{"compound": "zinc-blende CuI", "system": "(110) face, d_slab = 6.3 Å", "method": "DFT-r2SCAN", "conduction band minimum below the vacuum level [eV]": 3.80, "measured": "CuI (F-43m): electron affinity = 3 eV"}
{"compound": "H2Al2SO3", "system": "sheet", "method": "HSE06@PBE", "remark": "doubtful", "conduction band minimum below the vacuum level [eV]": 1.02}
{"compound": "HfSiO4", "space_group": "I41/amd", "system": "(110) surface, 4.6 Å film", "method": "PW91", "conduction band minimum below the vacuum level [eV]": 3.85}
{"compound": "Hf1 S1 Se1", "system": "2D form", "method": "DFT-r2SCAN", "conduction band minimum below the vacuum level [eV]": 5.08}
{"compound": "FeOCl-type ZrNBr", "system": "2D form, layer count 2", "method": "DFT (LDA)", "conduction band minimum below the vacuum level [eV]": 4.65}
{"compound": "Al1 B2 P3", "space_group": "P3m1", "system": "(11-20) face, d_slab = 3.4 Å", "method": "DFT-r2SCAN", "conduction band minimum below the vacuum level [eV]": 4.07}
{"compound": "2H delafossite CuGaO2", "system": "(11-20) face, d_slab = 7.6 Å", "method": "DFT-PBE", "conduction band minimum below the vacuum level [eV]": 4.23}
{"compound": "Cl2 Li5 N1", "space_group": "R-3m", "system": "(11-20) face, d_slab = 7.2 Å", "method": "DFT-HSE06", "conduction band minimum below the vacuum level [eV]": 1.61}
{"compound": "I1 Lu1 P1 Tl1", "space_group": "R3m", "system": "2D form, layer count 3", "method": "HSE06@PBE", "remark": "doubtful", "conduction band minimum below the vacuum level [eV]": 4.25}
{"compound": "Mo4 S6 Se1 Te1", "system": "2D form", "method": "DFT-HSE06", "remark": "doubtful", "conduction band minimum below the vacuum level [eV]": 4.20}
{"compound": "monoclinic HfO2", "space_group": "P21/c", "system": "(001) surface, 13.2 Å film", "method": "DFT-PBE", "conduction band minimum below the vacuum level [eV]": 3.23, "measured": "HfO2 (phase not stated): electron affinity = 2.7 eV"}
{"compound": "silver indium selenide AgInSe2", "space_group": "P4/nmm", "system": "(100) face, d_slab = 7.9 Å", "method": "PBE+D3(BJ)", "conduction band minimum below the vacuum level [eV]": 4.48}
{"compound": "bismuth antimonide BiSb3", "space_group": "R3m", "system": "(11-20) face, d_slab = 8.7 Å", "method": "DFT-PBE", "conduction band minimum below the vacuum level [eV]": 3.96}
{"compound": "ordered Ge0.75Si0.25", "space_group": "P63mc", "system": "(10-10) face, 13.7 Å film with H-terminated surfaces", "method": "DFT-PBEsol", "conduction band minimum below the vacuum level [eV]": 3.74}
{"compound": "indium gallium aluminum arsenide InGa2Al2As5", "space_group": "Cm", "system": "(010) face, d_slab = 8.2 Å", "method": "HSE06@PBE", "conduction band minimum below the vacuum level [eV]": 3.73}
{"compound": "Al1 B1 N2", "system": "2D form", "method": "DFT-PBE", "conduction band minimum below the vacuum level [eV]": 1.96}
{"compound": "hawleyite (CdS)", "system": "(110) face, d_slab = 14.6 Å", "method": "DFT (LDA)", "conduction band minimum below the vacuum level [eV]": 4.95, "measured": "CdS (P63mc): electron affinity = 4.8 eV (single crystal, photoemission)"}
{"compound": "Al2 As2 Ga1 N1", "space_group": "Imm2", "system": "(100) face, d_slab = 5.7 Å", "method": "r2SCAN+D3(BJ)", "conduction band minimum below the vacuum level [eV]": 4.50}
{"compound": "lithium bismuth oxide LiBiO3", "space_group": "R-3c", "system": "(11-20) face, d_slab = 5.5 Å", "method": "TPSS", "conduction band minimum below the vacuum level [eV]": 6.48}
{"compound": "Al4PAs2Sb", "space_group": "P3m1", "system": "(11-20) surface, 8.2 Å film", "method": "vdW-DF-cx", "conduction band minimum below the vacuum level [eV]": 3.69}
{"compound": "perovskite LuCrO3", "system": "(100) face, d_slab = 5.5 Å", "method": "DFT-PBEsol", "remark": "not the ground state", "conduction band minimum below the vacuum level [eV]": 3.57}
{"compound": "MoWS4", "space_group": "Cm", "system": "sheet, 3 layers", "method": "PBE+D3(BJ)", "remark": "doubtful", "conduction band minimum below the vacuum level [eV]": 4.08}
{"compound": "ordered InP0.5As0.5", "space_group": "I-42d", "system": "(110) face, d_slab = 8.4 Å", "method": "HSE06@PBE", "conduction band minimum below the vacuum level [eV]": 3.74}
{"compound": "Bi1 Sb3 Se4 Te2", "system": "2D form", "method": "DFT-PBEsol", "conduction band minimum below the vacuum level [eV]": 4.73}
{"compound": "ordered In0.5Ga0.5Se", "space_group": "P63mc", "system": "2D form, 1L nanosheet", "method": "HSE06@PBE", "remark": "doubtful", "conduction band minimum below the vacuum level [eV]": 3.96}
{"compound": "titanium chromium chloride TiCrCl6", "space_group": "C2", "system": "2D form, 1L nanosheet", "method": "rev-vdW-DF2", "conduction band minimum below the vacuum level [eV]": 5.32}
{"compound": "lanthanum tantalum oxide LaTaO4", "space_group": "C2/m", "system": "(001) face, d_slab = 14.2 Å", "method": "revPBE", "conduction band minimum below the vacuum level [eV]": 2.41}
{"compound": "Bi1 Sb1 Te3", "space_group": "R3m", "system": "2D form, 1L nanosheet", "method": "PBEsol+D3(BJ)", "remark": "doubtful", "conduction band minimum below the vacuum level [eV]": 4.17}
{"compound": "orthorhombic MgGeN2", "space_group": "Pna21", "system": "(100) surface, 13.7 Å film", "method": "DFT-PBE", "conduction band minimum below the vacuum level [eV]": 3.39}
{"compound": "S1 Sb4 Se2 Te3", "system": "2D form", "method": "PBE+D3(BJ)", "remark": "doubtful", "conduction band minimum below the vacuum level [eV]": 4.14}
{"compound": "rock-salt PbSe", "space_group": "Fm-3m", "system": "(001) face, d_slab = 15.4 Å", "method": "DFT-HSE06", "conduction band minimum below the vacuum level [eV]": 3.62, "measured": "PbSe (Fm-3m): electron affinity = 4.2 eV"}
{"compound": "potassium fluoride KF", "system": "(001)-oriented film, thickness of about 14 Å, with substitution of the outermost K by Rb", "method": "DFT (LDA)", "conduction band minimum below the vacuum level [eV]": 0.87}